Simulation summary

At the HSE06-D3(BJ)//r2SCAN+rVV10 level, the reaction Ga(Me2amd)* + 2 F* → Ga vacancy + GaF2(Me2amd)(g) (Me2amd = N,N'-dimethylacetamidinate) at a top Ga atom (originally bonded to 5 F) on GaF₃(01-12) surface at its five-coordinated site (2.01 nm² surface cell) (remark: not checked against measurements) shows a desorption energy of the etch product of 4.94 eV.
According to r2SCAN+rVV10, HCOOH at the mono-H-terminated Si(110) surface, one H per topmost Si (molecular adsorption, coverage 0.80 nm⁻²) (remark: at best metastable, as a reacted form is lower in r2SCAN+rVV10) has a shortest nonbonded distance from adsorbate H to surface H of 1.91 Å, a largest change in O-H bond length on adsorption of 0.005 Å, a largest change in C-O bond length on adsorption of -0.004 Å and a largest change in C-H bond length on adsorption of 0.001 Å.
According to r2SCAN+rVV10//rev-vdW-DF2, Cu(cod) adsorbed on Al-terminated θ-CuAl2(001) (cod: 1,5-cyclooctadiene) (remark: the same calculation in rev-vdW-DF2 missed its lab check) has a formation energy (against Cu(s), CH4(g) and H2(g)) of 7.97 eV.
At the r2SCAN level, interstitial F at the coincidence interface of B20 CoSi(001) with N-terminated TiN(111) (most stable site, one solute atom per 1.15 nm², matched at 6:15 surface cells, rotated by 0°, TiN strained by 1.5% and -2.4%) (remark: an idealized interface, with no sites tried inside the TiN; may not be fully relaxed; the host has moments that may be an artifact; the interface was relaxed in a higher electronic state) shows a shortest F-Si distance from the solute of 1.88 Å, a shortest F-Co distance from the solute of 2.13 Å, a shortest F-N distance from the solute of 2.39 Å, a Bader charge of the F solute of -0.85 e, a Hirshfeld magnetic moment of the F solute of 0.01 μB and a Voronoi volume of the F solute of 10.2 Å³.
At the PBE0-D3(BJ)//ωB97X-D3(BJ) level, the gas-phase dissociative ionization e⁻ + GeH2(OMe2) → GeH2 + Me2O⁺ + 2 e⁻ (remark: not checked against measurements) shows a thermochemical threshold energy at 0 K of 10.28 eV.
At the rev-vdW-DF2 level, SiBr₃N(CH₃)₂ on Si-terminated tetragonal MoSi₂(112) shows a shortest bond from adsorbate N to surface Si of 2.19 Å, a C-N bond length within the adsorbate of 1.50 Å, a N-Si bond length within the adsorbate of 1.81 Å and a longest Si-Br bond length within the adsorbate of 2.23 Å.
According to r2SCAN+rVV10, one vanadium atom on free-standing monolayer 1H-MoS₂ with oxygen in place of one sulfur of the upper face (remark: not checked against measurements; assumes that the spin changes freely) has a barrier to pass through the sheet from where it lands (from above) of 2.48 eV and a barrier to pass through the sheet from where it lands (from below) of 2.27 eV.
According to r2SCAN+rVV10, the 10-cation-layer free-standing (0001) slab of hexagonal wurtzite GaN (P63mc) (clean surface) (remark: not checked against measurements; the relaxation didn't fully converge) has a polar displacement in the film's middle as a share of the bulk's (along the bulk's direction) of 96 %, a polar displacement of the cations relative to the anions in the film's middle (in-plane magnitude) of 0.000 Å and a polar displacement of the cations relative to the anions in the film's middle (toward the positive face) of 0.614 Å.
At the harmonic transition-state theory on RPBE//rev-vdW-DF2 level, the decomposition step of surface-bound cyclic C(C)CHCHCHCH to cyclic C(C)CCHCHCH plus adsorbed H on Ir(211) shows a log10 of the forward rate constant in s⁻¹ (200 °C) of 4.4, a log10 of the forward rate constant in s⁻¹ (300 °C) of 5.9, a log10 of the forward rate constant in s⁻¹ (400 °C) of 7.0 and a log10 of the backward rate constant in s⁻¹ (300 °C, per site at unit coverages) of 4.9.
According to LAK on r2SCAN geometries, an O atom (bonded to 2 Ga and 1 Zn; 2.81 Å from the defect) at an O vacancy holding one H (charge +1; as H on metal; the missing O was bonded to 2 Ga and 1 Zn; nearest metals Ga at 2.0 Å, Ga at 2.0 Å, Zn at 2.9 Å, Ga at 3.2 Å and Ga at 3.3 Å) in amorphous 1:3:2 indium-gallium-zinc oxide (remark: such values missed their lab check; a learned potential made the glass) has a quadrupole coupling C_Q of ¹⁷O of 5.03 MHz.
According to transition-state theory on r2SCAN+rVV10, the reaction [C2H3O2]* + Zr(NMe2)4 → NMe2* + [C2H3O2]Zr(NMe2)3 (Zr(NMe2)4 = tetrakis(dimethylamido)zirconium) at a full inhibitor layer of acetic acid (bound by AcOH + OH* → C2H3O2* + H2O; 3.4 per nm²), less one molecule per cell, on non-crystalline SiO₂ with 4.1 surface OH groups per square nanometer (1.45 nm² supercell, gas pressure 10 Pa) (remark: not checked against measurements; an unconfirmed saddle; one patch of a glass that a learned potential made; the slab has a lower form; with estimated vibrations) has a log10 of the net rate per site in s⁻¹, ignoring competing reactions (150 °C) of 1.9, a log10 of the net rate per site in s⁻¹, ignoring competing reactions (250 °C) of 0.5 and a log10 of the net rate per site in s⁻¹, ignoring competing reactions (350 °C) of -0.4.
At the r2SCAN+rVV10//rev-vdW-DF2 level, CH3CHC adsorbed on Si-terminated ZrSi2(021) (axes c < a < b) (remark: the same calculation in rev-vdW-DF2 missed its lab check) shows a formation energy (against CH4(g) and H2(g)) of 3.01 eV.
According to rev-vdW-DF2, the reaction cyclo[C(CC)CHCHC(CH)CHCH]* → cyclo[C(C)CHCHC(CC)CHCH]* + H* on Ru(0001) has a C-H distance in the transition state (breaking bond) of 1.64 Å, a magnitude of the transition state's imaginary frequency (rigid slab) of 782 cm-1, a net Bader charge on the adsorbate in the transition state of -1.50 e and a zero-point correction to the forward barrier of -0.18 eV.
At the LAK on r2SCAN geometries level, an O atom (bonded to 1 In and 3 Zn; 3.33 Å from the defect) at interstitial H (charge -1; as a hydroxyl; nearest metals Zn at 2.3 Å, Zn at 2.5 Å, Zn at 2.7 Å, In at 2.7 Å and In at 2.8 Å) in amorphous 4:2:3 indium-gallium-zinc oxide (remark: such values missed their lab check; a learned potential made the glass; it may ionize in a larger cell; metals trap two of the electrons, and in HSE06 such forms are almost never as stable as charge +1; the sign means little, as η is near 1) shows a quadrupole coupling C_Q of ¹⁷O of 2.63 MHz.
According to r2SCAN+rVV10, La-doped wurtzite Ga₀.₇₅Sc₀.₂₅N with La on 4.17% of cation sites (zero external stress, random alloy modelled by one Ga₃₄Sc₁₂La₂N₄₈ SQS) (remark: not checked against measurements) has an electromechanical coupling kt² of 8.1 %.
According to LDA, perovskite-phase PbTiO₃ ((001) thin film at a biaxial misfit strain of +3%, Amm2 symmetry, a ≤ b in pseudocubic notation) (remark: not checked against measurements; functionals give different space groups) has a mean polar displacement of Ti along a of 0.218 Å, a mean polar displacement of Ti along b of 0.218 Å and a mean polar displacement of Ti along c of 0.000 Å.
At the transition-state theory on rev-vdW-DF2//r2SCAN+rVV10 level, the reaction O-H* + HfCp(OMe)3 → O-Hf(C5H5)(OMe)2* + MeOH (HfCp(OMe)3 = (cyclopentadienyl)trimethoxohafnium) at a full inhibitor layer of bis(dimethylamino)dimethylsilane (bound by SiMe2(NMe2)2 + H* → SiC4H12N* + C2H7N; 1.7 per nm²) on amorphous HfO2 with 6.7 OH per nm² (1.19 nm² cell, gas at 10 Pa) (remark: not checked against measurements; from a constrained structure, not a true saddle; includes a rearrangement of the surface; one patch of a glass that a learned potential made; the top may be a constrained point on the way into the layer; with estimated vibrations) shows a log10 of the rate constant of the reaction from the adsorbed state in s⁻¹ (250 °C) of -1.7.
According to HISS, Ga_Hf defect near the interface between amorphous HfO₂ and the amorphous InGaZn₄O₇ beneath it (interface 1, depth 0.7 Å into a-HfO₂, 5 oxygen neighbors) (remark: one site in one model; a metastable level in HSE06; the same calculation in HSE06 missed its lab check) has a transition level above valence band of amorphous InGaZn4O7 (+1/0) of 2.09 eV and a transition level above valence band of amorphous InGaZn4O7 (0/-1) of 1.46 eV.
According to r2SCAN-D4//ωB97X-D3(BJ), the product adduct in the gas-phase ligand-exchange reaction of PtF₆ with BH₃ to give PtHF₅ and BH₂F (2S+1 = 3) (remark: not checked against measurements; strong spin-orbit coupling is left out) has an enthalpy at 298 K relative to the separated reactants of -256.0 kJ/mol.
At the r2SCAN level, an extra Zn atom in amorphous SiO₂ with one OH group per six Si (charge state +2, averaged over the lowest-energy site in each cell) (remark: this method missed its lab check; the glass is a bond-switching model) shows a distance from Zn to its nearest atom of 2.02 Å.
According to r2SCAN + a Boltzmann size-effect model, ScNi in No. 221 (monocrystalline with (111) top facet, current flow in the plane of that facet and normal to [10-1], zero surface specularity) (remark: not checked against measurements; its bulk resistivity comes from a calculation that missed its lab check) has a square-wire resistivity at 295 K (5 nm wide) of 24.1 μΩ cm, a square-wire resistivity at 295 K (10 nm wide) of 15.8 μΩ cm and a square-wire resistivity at 295 K (20 nm wide) of 11.8 μΩ cm.
At the transition-state theory on r2SCAN+rVV10 level, the reaction iPrOH → C3H7O* + H* (by C-H scission; iPrOH = isopropanol) on clean Cu(111) (0.88 nm² supercell, gas pressure 10 Pa) (remark: this method missed its lab check on sticking probabilities; a structure isn't fully relaxed; assumes that the H is carried off; with estimated vibrations) shows a log10 of the net rate per site in s⁻¹, ignoring competing reactions (150 °C) of -5.4, a log10 of the net rate per site in s⁻¹, ignoring competing reactions (250 °C) of -4.2, a log10 of the net rate per site in s⁻¹, ignoring competing reactions (350 °C) of -3.4 and a log10 of the net rate per site in s⁻¹, ignoring competing reactions (450 °C) of -2.8.
At the LAK ΔSCF on r2SCAN geometries level, a Zn atom (with a share of the trapped electrons; neighbours O at 1.95, 1.99 and 2.17 Å; nearest metal Zn at 2.49 Å; 1.84 Å from the defect) at an O vacancy (charge 0; the missing O was bonded to 4 Zn; nearest metals Zn at 1.5 Å, Zn at 1.5 Å, Zn at 1.8 Å, Ga at 2.9 Å and Zn at 3.0 Å) in gallium zinc oxide (amorphous, 1 Ga per 2 Zn) (remark: not checked against measurements; a learned potential made the glass) shows a core-level Zn 2p binding-energy shift (relative to its element's mean in the defect-free film) of -0.39 eV.
According to HSE06 ΔSCF, a Zr atom (bonded to 6 O at 1.99 to 2.61 Å; 2.2 Å from the defect's centre; 0.6 Å into the amorphous ZrO2 from the interface) at an O vacancy (charge +2; 0.3 Å into the amorphous Al2O3 from the interface) in a stack of amorphous ZrO2 on amorphous Al2O3 (remark: atoms' shifts narrowly missed their lab check; one small model of the interface; includes a wider rearrangement of the stack; atoms move off their sites; the defect has rebonded away from its first site; not converged with the cell's size) has a core-level Zr 3d binding-energy shift (relative to the same atom without the defect) of 0.59 eV.
At the scalar-relativistic PBE0 level, a pair of neutral Cd and W atoms in vacuum (lowest state found, E(AB) − E(A) − E(B)) (remark: not checked against measurements) shows an interaction energy (0.4 Å apart) of 7924.6 eV, an interaction energy (0.45 Å apart) of 5466.8 eV, an interaction energy (0.5 Å apart) of 3872.9 eV, an interaction energy (0.6 Å apart) of 2098.7 eV, an interaction energy (0.7 Å apart) of 1202.0 eV and an interaction energy (0.8 Å apart) of 703.5 eV.
According to r2SCAN+rVV10, wurtzite AlN co-doped with Mg (12.5% of cation sites) and Mo (4.17% of cation sites) (zero external stress, random alloy modelled by one Al₄₀Mg₆Mo₂N₄₈ SQS) has a volume per cation site of 21.54 Å³, a c/a ratio of 1.581 and a mean internal parameter u of 0.3852.
According to RPBE, 1H-CaAlSi has a lattice constant a of 4.237 Å and a lattice constant c of 4.454 Å. Experiment gives CaAlSi (P-6m2) a = 4.196, c = 4.414 Å (hexagonal 1H, flat AlSi planes, single crystal, synchrotron x-ray and neutron diffraction).
According to r2SCAN, a Ga atom (with a share of the trapped electrons; neighbours O at 1.82, 1.90 and 1.93 Å; nearest metal In at 2.72 Å; 1.63 Å from the defect) at an O vacancy (charge 0; the missing O was bonded to 2 In and 1 Ga; nearest metals Ga at 1.6 Å, In at 1.7 Å, In at 2.5 Å, In at 3.5 Å and In at 3.5 Å) in amorphous InGaZnO₄ quenched at 270 K/ps (remark: a learned potential made the glass) has a gain of s electrons in the atom's sphere (relative to the same atom without the defect) of 0.09.
According to ωB97M-V/SMD//B3LYP-D4, OH⁻-induced rupture of the Ge–Ge bond in the model SiGe cluster Ge(GeH₃)(SiH₃)(OH)-GeH₃ in water (3 additional explicit water molecules, 1 M etchant, associative mechanism) (remark: this method missed its lab check; ωB97M-V's barriers for Ge and SiGe are far above those from measured etch rates) has a Gibbs energy barrier at 25 °C (largest rise from the reactants or any minimum reached first) of 83.2 kJ/mol, a log10 of the Eyring rate per bond in s⁻¹ (25 °C, 1 mol/L of etchant) of -1.8 and a log10 of the second-order Eyring rate constant per bond in L mol⁻¹ s⁻¹ (25 °C, dilute limit) of -1.8.
At the CCSD(T) with measured sublimation enthalpies level, RhH(PF₃)₄(g) + 1/3 CH₃CH₂I(g) = Rh(s) + 4 PF₃(g) + 1/6 I2(g) + 2/3 CH₄(g) shows a reaction enthalpy at 298 K of 1.53 eV.
According to r2SCAN-D4//ωB97X-D3(BJ), electron-impact cracking of SiH₂F₂ gas to SiH₂F⁺ + F + 2e⁻ (remark: not checked against measurements) has a thermochemical threshold energy at 0 K of 14.91 eV.
According to HSE06, a substitutional In impurity at the Sr site (In(Sr)) in cubic perovskite SrTiO₃ has a distance from the In atom to its nearest neighbour, O (charge +1) of 2.26 Å, a displacement of the In atom from the lattice site (charge +1) of 0.46 Å, a distance from the In atom to its nearest neighbour, O (charge -1) of 2.80 Å and a displacement of the In atom from the lattice site (charge -1) of 0.01 Å.